crystal, symmetry, case, theory, remark, net spin moment [μB per atom], measured
Cl2 Ni1, -, 2D form, hybrid DFT (HSE06), -, 0.67, -
Ag4 Mn3 O8 V1, "P2/m, no. 10", -, PBE+U, -, 0.88, -
spinel Ni₃O₄, -, at 8 GPa, DFT-PBE, -, 0.00, -
Co1 Fe6, "C2/m, no. 12", "+1.6% biaxial strain in the (001) plane, other dimensions held", DFT-PBE, -, 2.37, -
S7 Se1 V1 W3, "P3m1, no. 156", -, DFT (LDA), doubtful: the smearing may have much effect on the result, 0.00, -
Ni1 Pd3, "Pm3̄m, no. 221", -, DFT-PBE, doubtful, 0.37, -
Cd1 Cu2 F8 Zn1, "Cccm, no. 66", -, r2SCANh, -, 0.17, -
Fe4 N1, "Pm3̄m, no. 221", "+1% uniaxial strain along [001], other dimensions held", DFT-PBE, -, 2.04, "unstrained Fe4 N1 (cubic, Pm-3m): saturation moment per atom 1.78 μB (low temperature)"
CdCoF4, Cmmm, +1.5% shear strain between [001] and [100], DFT-PBEsol, -, 0.50, -
L10 FePd, -, -, DFT-PBEsol, -, 1.61, "Fe0.5Pd0.5 (alloy, Fm-3m): saturation moment per atom 1.586 μB"
Ba3 Cr2 Mn1 O9, "C2, no. 5", -, PBE+U, -, 0.47, -
MnAs, F-43m, -, DFT (LDA), -, 1.31, "MnAs (hexagonal NiAs-type, P63/mmc): saturation moment per atom 1.7 μB (single crystal, 0 K, magnetization)"